We ran MACE-MPA-0 (machine-learned potential) on tetragonal WNi₄ (space group I4/m) and found that its average volume per atom is 12 Å³/atom. Measurements on WNi4 (I4/m) find a volume of 11.67 Å³/atom (diffraction). We ran PBEsol on cubic CsRb₃H₄ (space group Pm-3m) and found that its εs is 10. We ran PBEsol on the (11-20) face of trigonal HgCdSTe (space group P3m1) (slab thickness = 4.4 Å) and found that its CBM depth below vacuum is 3.6 eV. When a Cr atom occupying a W lattice site (Cr_W) in hexagonal TaWS₄ (space group P-6m2) (site fraction 1/4) is calculated with PET-OMat-S (machine-learned potential) (remark: doubtful: it includes the strain energy of another functional's geometry), the substitutional energy is 0.8 eV. We ran EAM (force field) on the (110) face of cubic AgPb (space group Pm-3m) (slab thickness = 10.3 Å) and found that its specific surface energy is 0.5 J/m2. When a B atom occupying a C lattice site (B_C) (site 4 of 4) in monoclinic Sn₂Si₃C₄Ge (space group Cm) (site fraction 1/12) is calculated with AM05, the density of electronic states g(E) within roughly 0.4 eV on either side of the Fermi level is 0.087 states/eV per atom. When orthorhombic FePtNi₂ (space group Pmmm) is calculated with LDA, the density of electronic states g(E) within roughly 0.2 eV on either side of the Fermi level is 1.202 states/eV per atom, the Fermi velocity averaged over the Fermi surface is 2.465 10⁵ m/s, the DOS spin polarization near EF is -46.16 % and the largest atomic spin magnetic moment is 2.720 Bohr magnetons. We ran PBEsol on the (010) face of monoclinic Sb₄Se₃Te₃ (space group C2/m) (slab thickness = 8.3 Å) and found that its specific surface energy is 0.4 J/m2. We ran HSE06@PBE on a sheet of Ge2SSe (space group Pmc21) (4 layers) (remark: doubtful) and found that its CBM depth below vacuum is 3.3 eV. We ran PBE on a N atom occupying an O lattice site (N_O) (site 1 of 8) in triclinic SiO₂ (space group P1) (site fraction 1/16) and found that its cell length a is 4.987 Å, its lattice parameter b is 7.155 Å, its c-axis length is 7.196 Å, its average bond length at the dopant site (2 nearest neighbors) is 1.734 Å and its ΔV_atom/V_atom is 0.752 %. We ran PBEsol on the (010) surface of ScIn2AlN4 (space group Cm) (8.5 Å film) and found that its ionization potential is 4.9 eV. We ran LDA on the (100) face of tetragonal ZrCoNiSi₂ (space group I-4m2) (slab thickness = 5.6 Å) and found that its magnetization M is 0.0 Bohr magnetons per atom.